Formula	Space group	Case	Method	Remark	Result	experiment
LuAuOSe	Cmme	-	PBEsol	-	V/N 17.7 Å^3/atom	-
Li₃Co₄Ni₂Ge₃	Imm2, no. 44	-	PET-OMat-S (machine-learned potential)	-	V/N 11.1 Å^3/atom	-
CaPdLiZn	R3m, no. 160	-	PBEsol	-	E_f -0.41 eV per atom	-
F	R-3m, no. 166	at 2 GPa	vdW-DF-cx	without LO-TO splitting	highest-frequency Γ mode without LO–TO splitting 955 cm⁻¹	-
ZnS	P3m1, no. 156	-1% biaxial strain in the (11-20) plane	r2SCAN	-	static dielectric constant 8.4	unstrained ZnS (cubic, F-43m): static permittivity 8.2 (single crystal, free (constant stress))
As₄TeSe₃Cl₄	P1, no. 1	-	rVV10	-	hole conductivity effective mass (directional harmonic mean) 0.650 m₀; arithmetic mean of the Voigt and Reuss shear moduli 10.87 GPa; isotropic Young's modulus in the Voigt–Reuss–Hill (VRH) scheme 28.82 GPa; maximum phonon frequency at Γ (simulation cell) 246.8 cm⁻¹; Hill-averaged Poisson ratio 0.325	-
CaPt₃Al₂	P6/mmm, no. 191	-	MS-PBEl	-	V/N 17.6 Å^3/atom	-
CrB-type VB	Cmcm, no. 63	-2.4% uniaxial strain along [010]	PET-OMAD-S (machine-learned potential)	without LO-TO splitting	highest-frequency Γ mode without LO–TO splitting 783 cm⁻¹	-
CdHg2MgTe4	I-4	-	PBEsol	-	E_f -0.37 eV per atom	-
ordered ZrTa₀.₅Nb₂.₅S₆	P1, no. 1	-	HSE06	-	E_f -1.28 eV per atom	-
TiSi₃C₄	R3m, no. 160	-	PET-OMAD-S (machine-learned potential)	-	V/N 11.0 Å^3/atom	-
BeCd₂Zn₅S₈	R3m, no. 160	-	MACE-MPA-0 (machine-learned potential)	-	E_f -0.75 eV per atom	-
KRbLaYTe₄	P2/m, no. 10	-	HISS	-	V/N 38.5 Å^3/atom	-
NbIrSi	F-43m, no. 216	-	PBEsol	doubtful	hole conductivity effective mass (directional harmonic mean) 0.377 m₀	-
Sc₂RuCo	P4/mmm, no. 123	-	AM05	-	V/N 15.2 Å^3/atom	-
RbK2WS4	I-42m	-	r2SCAN+SOC	-	DOS near E_F (about ±0.4 eV) 0.560 states/eV per atom	-
PdNi₂Ga	P4/mmm, no. 123	-	HISS	doubtful: the cell isn't fully relaxed	magnetization M 0.50 μB per atom	-
Ag₂RhO₂F	P-3m1, no. 164	-	r2SCAN	without LO-TO splitting	highest-frequency Γ mode without LO–TO splitting 483 cm⁻¹	-
MgTi₅	P-6m2, no. 187	-	r2SCAN-L	-	E_f 0.05 eV per atom	-
ScRhCu₂	I4/mmm, no. 139	-	r2SCAN-L	-	DOS near E_F (about ±0.2 eV) 0.330 states/eV per atom; Fermi-surface average of v_F 4.609 10⁵ m/s	-
InGaAlN3	P3m1	-1% biaxial strain in the (11-20) plane	r2SCAN	-	lowest zone-centre optic mode frequency (negative when imaginary) 91.29 cm⁻¹; average κ_L at room temperature 68.46 W/mK; phonon thermal conductivity κ_ph in the plane normal to c at room temperature 81.88 W/mK; lattice contribution to the c-axis thermal conductivity at room temperature 41.60 W/mK; orientation-averaged phonon thermal conductivity at room temperature for isotopically pure material 70.39 W/mK	-
PbTiSe₃	P4mm, no. 99	-	HSE06	-	V/N 28.6 Å^3/atom	-
Ga₇Sb₅As₂	R3m, no. 160	at 4 GPa	r2SCAN	-	volume change -5.914 %	-
Hf₂ZrIr₆Pt₃	C2/m, no. 12	-0.75% biaxial strain in the (001) plane	HSE06	-	DOS near E_F (about ±0.4 eV) 0.317 states/eV per atom; strain-induced change in total energy 3.593 meV atom⁻¹; ⟨σ_∥⟩ (tension positive) -5.155 GPa	-
VZn₂Ga	C2/m, no. 12	-	r2SCAN	-	lattice parameter a 5.311 Å; b-axis length 5.309 Å; unit cell dimension c 3.883 Å; ρ_calc 7.626 g/cm3; avg. NN distance r_NN 2.655 Å; average distance between Ga and its 12 nearest neighbours 2.686 Å	-
IrRh₇	Fm-3m, no. 225	-	PBEsol	-	Hill-averaged Poisson ratio 0.252; longitudinal sound speed in the polycrystalline material 6.290 km/s; polycrystalline transverse sound velocity 3.623 km/s; θ_D^el 502.2 K	-
CsRb₂K₃TeS₂Se₃	P1, no. 1	-	PBEsol	-	hole conductivity effective mass (directional harmonic mean) 2.264 m₀; arithmetic mean of the Voigt and Reuss shear moduli 6.91 GPa; isotropic Young's modulus in the Voigt–Reuss–Hill (VRH) scheme 18.08 GPa; maximum phonon frequency at Γ (simulation cell) 361.7 cm⁻¹; formation energy referenced to the R3 phases of Rb₃K₃TeS₂Se₃ and Cs₃K₃TeS₂Se₃ 1.239 meV atom⁻¹; Hill-averaged Poisson ratio 0.308	-
B3 ZnO	-	+1.2% uniaxial strain along [001]	mBEEF	-	V/N 12.1 Å^3/atom	unstrained ZnO (P63mc): volume 11.90 Å³/atom (293 K, diffraction)
TiGe	P-6m2, no. 187	on the lattice of SnGe	r2SCAN	-	avg. NN distance r_NN 2.523 Å; mean distance between the titanium site and the 4 closest atoms 2.611 Å	-
ordered CdS₀.₂₅Se₀.₅Te₀.₂₅	Cm, no. 8	-	LDA	-	calculated band gap E_g 0.17 eV	-
CoNiAg₄	P4/mmm, no. 123	-	PBEsol	-	lowest zone-centre optic mode frequency (negative when imaginary) 63.74 cm⁻¹	-
SrLaPd₂Sb₂	P-3m1, no. 164	-	vdW-DF	-	V/N 28.0 Å^3/atom	-